Calculations on NiBa2Ge(11-20) [R3m, rhombohedral] (4.3 Å film) with DFT-HSE06 yield a work function of 2.49 eV. Calculations on a neutral zinc interstitial in Ga3Zn4AgSr2 [P-4m2, tetragonal] (30-atom cell) with GAM yield a mean density of states in a window of roughly ±0.4 eV centred on EF of 0.425 states/eV per atom. Calculations on a (110) film of PdNi4 (about 9 Å thick ({100} on the underlying cubic axes), with Fe for the outermost Pd) with DFT-HSE06 (remark: doubtful: the run may have ended in a false, metastable or unconverged electronic or spin state) yield a mean density of states in a window of roughly ±0.2 eV centred on EF of 0.244 states/eV per atom, a spin polarization P close to the Fermi level of -11.48 % and a largest local magnetic moment (spin contribution) of 3.492 μ_B. Calculations on Al3CoTi4(0 1 0) [Cm, monoclinic] (4.5 Å film) with DFT-PBEsol yield a mean density of states in a window of roughly ±0.2 eV centred on EF of 1.074 states/eV per atom, a spin polarization P close to the Fermi level of -1.97 % and a largest local magnetic moment (spin contribution) of 0.636 μ_B. Calculations on AlGaInP3(1 1 0) [Cmc21, orthorhombic] (11.6 Å film) with PBEsol+D3(BJ) yield a computed Eg^dir of 1.833 eV. With HSE06+D3, we obtain for a sheet of Bi2Sb2S3Te3 [P2/m] (1 layer) a cleavage energy Ecl of 0.23 J m⁻². Calculations on Ti substituting for Ga in wurtzite GaN [P63mc] (1 in 24) with DFT-PBEsol yield a computed maximum gap around the Fermi energy of 2.021 eV and a computed energy gap between occupied and unoccupied states of 0.000 eV. As measured, undoped GaN (wurtzite, P63mc) has a band gap of 3.4 eV (optical). Calculations on CaCu3O4 [Cmmm] with mBEEF yield a computed maximum gap around the Fermi energy of 0.577 eV and a computed energy gap between occupied and unoccupied states of 0.577 eV. With DFT-PBEsol, we obtain for InTi2N(11-20) [R-3m, rhombohedral] (6.1 Å film) a computed band gap of 0.00 eV. In experiments on bulk InTi2N (Cr2AlC type, P63/mmc), the band gap is 0 eV (a metal, no gap). With MACE-MPA-0 (machine-learned potential), we obtain for TaTi8 [I4/mmm, tetragonal] (remark: doubtful: it relaxed to a cell whose proportions differ from the given one's by over 8%) a bulk modulus B of 113 GPa. With PET-OMAD-S (machine-learned potential), we obtain for selenium substituting for phosphorus in La8P3NS3 [R-3m, rhombohedral] (1 in 6) a substitution energy E_sub of -0.83 eV. Calculations on the (100) surface of YPd3Au4 [I4/mmm] (6.1 Å film) with MACE-MPA-0 (machine-learned potential) yield a surface energy σ of 1.09 J m⁻². With DFT-HSE06, we obtain for Co2Fe8Si [C2/m, monoclinic] (remark: doubtful: it includes the strain energy of another functional's geometry) a heat of formation of -0.11 eV atom⁻¹. Calculations on GaInZn [P4/nmm, tetragonal] with r²SCAN+D3(BJ)-ATM yield a mean density of states in a window of roughly ±0.4 eV centred on EF of 0.373 states/eV per atom. Calculations on Hg4Cd4Se2TeS5 [Cm, monoclinic] with DFT-PBEsol yield a heat of formation of -0.36 eV atom⁻¹. Calculations on a (100) film of FeGe2 (about 9 Å thick, with Pb for the outermost Ge) with DFT-PBEsol yield a work function of 3.90 eV. With PET-OMAD-S (machine-learned potential), we obtain for MgSn2 [C2/m] (remark: doubtful: it relaxed to a cell whose proportions differ from the given one's by over 8%) a heat of formation of -0.08 eV atom⁻¹. With DFT-PBEsol, we obtain for VTi2C2 [C2/m, monoclinic] (remark: without LO-TO splitting) a top zone-centre optical mode of 714 1/cm. With DFT-PBEsol, we obtain for Al2InScN4 [R-3m, rhombohedral] a G_Hill of 145.9 GPa, a polycrystalline Young's modulus (Hill) of 359.4 GPa, a C11 of 437.8 GPa and a C12 of 132.6 GPa. Calculations on Pb6PtNiSrBa [Amm2, orthorhombic] with PET-OMat-S (machine-learned potential) yield a heat of formation of -0.33 eV atom⁻¹. With DFT-PBEsol, we obtain for neutral molybdenum on the hafnium site in Fe4MoHf [F-43m, cubic] (24-atom cell, from the pure elements) an E_f of 0.47 eV. With DFT-HSE06, we obtain for C substituting for O (site 3 of 3) in In2Si2O7 [C2/m] (1 in 28) (remark: doubtful: the cell isn't fully relaxed) a computed maximum gap around the Fermi energy of 2.627 eV, a computed energy gap between occupied and unoccupied states of 2.627 eV, a cell spin magnetic moment of 2 μ_B and a largest local magnetic moment (spin contribution) of 0.956 μ_B. Calculations on the (010) surface of Y2ScAu [Imm2] (7.6 Å film) with MS-B86bl yield a mean density of states in a window of roughly ±0.2 eV centred on EF of 1.690 states/eV per atom. Calculations on CuBaSe2(0 0 1) [P4/nmm, tetragonal] (9.4 Å film) with MS1 yield a work function of 4.70 eV.